* wurtzite silicon carbide, -1% biaxial strain in the (10-10) plane: GW (G0W0 from PBE) theoretical lowest direct bandgap 4.954 eV; vs experiment: unstrained SiC (3C, F-43m): smallest direct gap 6.0 eV (298 K)
* rutile iridium oxide, at 9 GPa: DFT (PBEsol) bulk modulus K 343 GPa
* Cu<sub>6</sub>AuPt (No. 225): DFT (PBEsol) cell volume per atom 13 Å³ per atom
* rock-salt niobium carbide (No. 225), +0.75% uniaxial strain along [001]: DFT (LDA) electronic density of states near the Fermi level (within about 0.2 eV) 0.359 states/eV per atom, mean Fermi velocity ⟨v<sub>F</sub>⟩ 8.197 10⁵ m/s, Drude ħω_p (rms average over x, y and z) 7.601 eV, bare in-plane plasma frequency ω<sub>p</sub>,ab 7.619 eV, unscreened plasma frequency along c 7.565 eV, direction-averaged resistivity scaling figure of merit (ρ<sub>0λ</sub>) 7.044 10⁻¹⁶ Ω m²
* strontium bromide (No. 225), on the lattice of SrCl2: DFT (PBE) theoretical lowest direct bandgap 4.211 eV
* AlLi<sub>2</sub>Ti (No. 225): DFT (PBEsol) electronic density of states near the Fermi level (within about 0.2 eV) 0.573 states/eV per atom, mean Fermi velocity ⟨v<sub>F</sub>⟩ 3.379 10⁵ m/s, polycrystalline shear modulus in the Voigt-Reuss-Hill approximation 49.10 GPa, modulus of elasticity (Hill average) 116.4 GPa, c<sub>11</sub> 95.49 GPa, c<sub>12</sub> 44.83 GPa
* Sc<sub>2</sub>BSi<sub>2</sub> (No. 139): PET-OMAD-S (machine-learned potential) cell volume per atom 17 Å³ per atom
* CrB-type CaSi (Cmcm), +0.8% biaxial strain in the (001) plane: optB86b-vdW cell volume per atom 24 Å³ per atom; vs experiment: unstrained CaSi (Cmcm): volume 24.22 Å³/atom (diffraction)
* niobium iron antimonide half-Heusler: PET-OMAD-S (machine-learned potential) (remark: without LO-TO splitting) ω<sub>max</sub>(Γ) 257 cm⁻¹
* Ga<sub>8</sub>CaSr (No. 65): DFT (PBE) bulk modulus K 50 GPa
* SnCu<sub>2</sub>Ag (No. 187): DFT (PBEsol) (remark: without LO-TO splitting) ω<sub>max</sub>(Γ) 272 cm⁻¹
* PbCdSe<sub>2</sub> (No. 115): DFT (LDA) directionally averaged hole effective mass (harmonic mean) 0.661 m0
* Al<sub>2</sub>GaP<sub>2</sub>As (No. 156), +1% biaxial strain in the (0001) plane: DFT (PBEsol) a-axis length 3.951 Å, c 9.528 Å, volumetric mass density 3.360 g cm⁻³, average nearest-neighbour interatomic distance 2.385 Å, shortest Al–neighbor distance in the first coordination shell 2.368 Å, largest Al–ligand distance in the first coordination shell 2.434 Å
* silver (No. 225), at 3 GPa: DFT (PBEsol) c<sub>44</sub> 61.53 GPa, ν<sub>H</sub> 0.367, longitudinal sound velocity v<sub>l</sub> (polycrystalline) 4.165 km s⁻¹, transverse wave speed c<sub>T</sub> in a polycrystalline solid 1.907 km s⁻¹, Debye temperature from elastic wave velocities 252.5 K; vs experiment: Ag (Fm-3m) at ambient pressure: longitudinal speed of sound 3704 m/s (293 K), transverse speed of sound 1.6 km/s (0.99 fine); Ag (fcc, Fm-3m) at ambient pressure: C44 46.1 GPa (298 K), Poisson's ratio 0.37, Debye temperature 225 K (bulk value)
* tetragonal perovskite lead titanate, at 15 GPa: DFT (PBEsol) volume change -11.05 %
* ZnNaGe (No. 129): PET-OMat-S (machine-learned potential) (remark: without LO-TO splitting) ω<sub>max</sub>(Γ) 182 cm⁻¹